At the r2SCAN+U level, EuCrAmSnO₆ [F4̄3m, No. 216] shows an atomic volume of 12.4 Å³ per atom.
At the r²SCAN level, Y5FeAu2 [Pbam] shows an atomic volume of 25.4 Å³ per atom.
At the r2SCAN+U level, Mn₂O(PO₄) [P1̄, No. 2] shows an atomic volume of 11.2 Å³ per atom.
At the r²SCAN level, TaIrZn₂ [Pmmn, No. 59] shows an atomic volume of 15.3 Å³ per atom.
At the r²SCAN level, TiRh₆Al₅ [Cmmm, No. 65] shows an atomic volume of 13.5 Å³ per atom.
According to r²SCAN, ZrRh₃In₂ [P4/mmm, No. 123] has an atomic volume of 16.9 Å³ per atom.
According to r²SCAN, VMoIrSi [F4̄3m, No. 216] has an atomic volume of 13.5 Å³ per atom.
According to r2SCAN+rVV10, Li₂Sr₂UTe₅ [C2/m, No. 12] has an atomic volume of 31.5 Å³ per atom.
At the r²SCAN level, NiPd₆In₅ [Immm, No. 71] shows an atomic volume of 16.7 Å³ per atom.
At the r²SCAN level, LaPtIn₃ [I4mm, No. 107] shows an atomic volume of 24.9 Å³ per atom.
According to r²SCAN, Ti₃PdPt₂In₂Al [Amm2, No. 38] has an atomic volume of 16.8 Å³ per atom.
At the r2SCAN+rVV10 level, C₁₄H₁₂CdN₄O₅S₂ [C2/c, No. 15] shows an atomic volume of 11.3 Å³ per atom.
At the r²SCAN level, NaCdGe [Imm2] shows an atomic volume of 22.4 Å³ per atom.
At the r2SCAN+rVV10 level, K₂Ag₂SnS₄ [P2/c, No. 13] shows an atomic volume of 24.7 Å³ per atom.
At the r²SCAN level, Nb₂V₄Co₃N₃ [C2/c, No. 15] shows an atomic volume of 11.1 Å³ per atom.
According to r²SCAN, SrIr₂PdGa₄ [R3̄m, No. 166] has an atomic volume of 18.1 Å³ per atom.
According to r2SCAN+rVV10, TlIrOCl4 [C2/m] has an atomic volume of 21.6 Å³ per atom.
At the r²SCAN level, ZrIr₂Zn [P4/mmm, No. 123] shows an atomic volume of 15.7 Å³ per atom.
According to r²SCAN, Hf₃GeP₂ [Immm, No. 71] has an atomic volume of 18.5 Å³ per atom.
According to r2SCAN+U, Cs₂U(PO₄)₂ [P3̄m1, No. 164] has an atomic volume of 20.5 Å³ per atom.
According to r²SCAN, EuB2O4 [Pbcn] has an atomic volume of 12.2 Å³ per atom. In experiments on it, the volume is 12.34 Å³/atom (diffraction).
According to r²SCAN, Sc₂Mn₃Si₅ [Ibam, No. 72] has an atomic volume of 14.3 Å³ per atom.
At the r2SCAN+rVV10 level, RbTlPuSe₃ [P2₁/m, No. 11] shows an atomic volume of 31.6 Å³ per atom.
At the r²SCAN level, NaNiUS₄ [P2₁/m, No. 11] shows an atomic volume of 20.8 Å³ per atom.
At the r²SCAN level, EuTmCuS₃ [Cmcm, No. 63] shows an atomic volume of 20.7 Å³ per atom.
At the r2SCAN+rVV10 level, C16H14O6 [P-1] shows an atomic volume of 8.8 Å³ per atom.
According to r2SCAN+rVV10, ScInSnI₆ [P312, No. 149] has an atomic volume of 41.6 Å³ per atom.
At the r2SCAN+rVV10 level, KAmGeS₄ [P2₁, No. 4] shows an atomic volume of 25.5 Å³ per atom.
According to r2SCAN+U, MnO(PO₄) [C2/c, No. 15] has an atomic volume of 11.0 Å³ per atom.
According to r²SCAN, Zr₂Pd₉Sb [P4/mmm, No. 123] has an atomic volume of 16.1 Å³ per atom.
According to r2SCAN+rVV10, KGeICl₂ [P2₁/m, No. 11] has an atomic volume of 31.2 Å³ per atom.
At the r²SCAN level, Th₄PdPt₃ [Pmm2, No. 25] shows an atomic volume of 24.7 Å³ per atom.